First-principles data

[DFT-LDA] antifluorite potassium telluride, biaxial ε_∥ = +1%, (001) plane: calculated bandgap = 1.98 eV
[HSE06@PBE] hexagonal diamond silicon: calculated bandgap = 0.98 eV [measured: band gap = 1.2 eV (4-layer polytype, optical transmission)]
[BLYP] fluorite-type stannic oxide [Fm-3m]: calculated bandgap = 0.00 eV [measured: SnO2 (P42/mnm): band gap = 3.6 eV (300 K, optical)]
[DFT-LDA] c-boron nitride: calculated bandgap = 4.47 eV [measured: band gap = 6.5 eV (cubic, 300 K)]
[DFT (PBEsol)] MoSi2-type Hf2Cu [I4/mmm]: calculated bandgap = 0.00 eV
[DFT (PBEsol)] NaCl-type rubidium bromide: calculated bandgap = 4.22 eV [measured: band gap = 7.4 eV (rocksalt)]
[hybrid DFT (HSE06)] hexagonal Li3P [P63/mmc], +0.5% biaxial strain in the (11-20) plane: calculated bandgap = 1.30 eV
[DFT-LDA] ordered GaP0.5As0.5 [P-4m2], in the unit cell of In2PAs: calculated bandgap = 0.00 eV [measured: unstrained GaP0.5As0.5 (alloy, F-43m): band gap = 2.05 eV]
[DFT (PBE)] YLuO3 [P3m1]: calculated bandgap = 4.10 eV
[PBEsol+D3] carobbiite (potassium fluoride): calculated bandgap = 6.26 eV [measured: band gap = 10.7 eV (rocksalt)]
[PBE0@PBE] rock-salt sodium hydride: calculated bandgap = 5.53 eV
[DFT (PBE)] rock-salt SrSe [Fm-3m]: calculated bandgap = 2.24 eV [measured: band gap = 3.81 eV (NaCl type, single crystal, 2 K, indirect, X conduction band to Γ valence band)]